AlGa$_{2}$BN$_{4}$ (P-42m) by MS2 → calculated direct band gap 3.121 eV
Al$_{5}$GaSbAs$_{5}$ (P3m1), (0001) in-plane biaxial strain of -3% by HSE (remark: without LO-TO splitting) → highest-frequency Γ mode without LO–TO splitting 408 cm-1
NaS (C2/m) by r²SCAN → average volume per atom 20.8 Å^3/atom; vs experiment: NaS (R-3m): volume = 26.23 Å³/atom (diffraction)
VTiS$_{4}$ (P2/m) by rVV10 → total magnetic moment per atom 0.17 μ_B/atom
Co3Rh (Pm-3m) by r²SCAN → average volume per atom 11.9 Å^3/atom
Ni$_{6}$Zr$_{2}$HfSc$_{3}$ (C2/m) by SCAN+rVV10 (remark: doubtful: it includes the strain energy of another functional's geometry) → formation energy per atom -0.47 eV/atom
Ru2NiAl3 (P-3m1), +4.5% biaxial strain in the (0001) plane by rSCAN → near-Fermi-level density of states (DOS, window half-width ≈ 0.2 eV) 0.238 states/eV per atom
Ti3WN2 (Imm2) by revTPSS (remark: doubtful: it includes the strain energy of another functional's geometry) → formation energy per atom -1.05 eV/atom
Al$_{5}$InAs$_{3}$P$_{3}$ (P3m1) by TASK → calculated direct band gap 2.576 eV
PdPtHfAl (F-43m) by LDA → near-Fermi-level density of states (DOS, window half-width ≈ 0.2 eV) 0.552 states/eV per atom, ⟨v$_{F}$⟩ 5.022 10⁵ m/s
Ga$_{3}$Al$_{3}$InP$_{4}$Sb$_{3}$ (Cm), (001) in-plane biaxial strain of +3% by GGA-PBEsol → min. optical phonon freq. at Γ (imag. as negative) 36.00 cm-1
Zn$_{4}$S$_{2}$SeTe (Pm) by GGA-PBEsol (remark: without LO-TO splitting) → highest-frequency Γ mode without LO–TO splitting 313 cm-1
TlYSSe (P-6m2), under uniaxial strain of -3.6% in the [0001] direction by WC → strain energy 7.358 meV per atom, σ (uniaxial, tension positive) -2.398 GPa
Mn$_{2}$V (I4/mmm) by GGA-PBEsol → bulk modulus 275 GPa
Ba$_{4}$O$_{3}$ (P-43m) by r2SCAN+D3(BJ) → hole effective mass (harmonic mean over directions) 0.493 mₑ
ordered Sr$_{0.5}$Ca$_{0.5}$O (P4/mmm) by r²SCAN (remark: doubtful: two programs disagree under PBEsol) → c-axis lattice thermal conductivity at room temperature 7.779 W m-1 K-1
scheelite NbLuO$_{4}$ by GGA-PBEsol → static relative permittivity 23.2; vs experiment: NbLuO4 (C2/c): static permittivity = 17.4 (ceramic, microwave frequency (GHz))
BePbSn₂Te₄ (P2/m) by r²SCAN → formation energy per atom -0.13 eV/atom
Pd$_{2}$La$_{2}$PSbO$_{2}$ (P4mm) by GGA-PBEsol (remark: without LO-TO splitting) → highest-frequency Γ mode without LO–TO splitting 381 cm-1
zinc-blende GaSb, at a pressure of 3 GPa by r2SCAN+D4 → average volume per atom 27.1 Å^3/atom
KCsSe (P4/nmm) by GGA-PBEsol → formation energy per atom -1.09 eV/atom
Li$_{3}$As (Fm-3m) by r²SCAN → average volume per atom 14.4 Å^3/atom; vs experiment: Li3As (P63/mmc): volume = 16.27 Å³/atom (diffraction)
GaAlPSb (Pmc2$_{1}$) by PET-MAD-S 1.6 (machine-learned potential) → bulk modulus 63 GPa
Nb$_{3}$TaN$_{4}$O$_{4}$ (Cm) by GGA-PBEsol → formation energy per atom -1.83 eV/atom
PdCs$_{2}$H$_{3}$Cl (Amm2) by LC-ωPBE (remark: without LO-TO splitting) → highest-frequency Γ mode without LO–TO splitting 2063 cm-1
HgAg$_{2}$Br$_{2}$I$_{2}$ (P1), (010) in-plane biaxial strain of +0.75% by AM05 → calculated VBM–CBM gap 1.41 eV
In$_{2}$TlCs$_{3}$O$_{6}$ (C2/m) by TM → average volume per atom 17.4 Å^3/atom
RuV$_{5}$Si$_{2}$ (P-4m2), at the lattice parameters of V$_{5}$RuGe$_{2}$ by WC → calculated VBM–CBM gap 0.00 eV
Ba$_{2}$NF (R-3m), (0001) in-plane biaxial strain of +0.8% by GGA-PBEsol → average volume per atom 22.5 Å^3/atom
Ag$_{2}$SrS$_{2}$ (P-3m1) by MS1 → CBM effective mass 0.20 mₑ
Zn$_{3}$Ti$_{2}$Hf (P-3m1) by r²SCAN → near-Fermi-level density of states (DOS, window half-width ≈ 0.2 eV) 0.364 states/eV per atom
SrSbAsO$_{6}$ (P312) by PET-OMAD-S+D3(BJ) (machine-learned potential) → min. optical phonon freq. at Γ (imag. as negative) 132.1 cm-1, κ$_{l}$,avg (300 K) 8.397 W m-1 K-1, κ$_{L}$ (⊥ c, 300 K) 10.31 W m-1 K-1, c-axis lattice thermal conductivity at room temperature 4.576 W m-1 K-1, κ$_{l}$,avg (300 K, no isotope scattering) 8.431 W m-1 K-1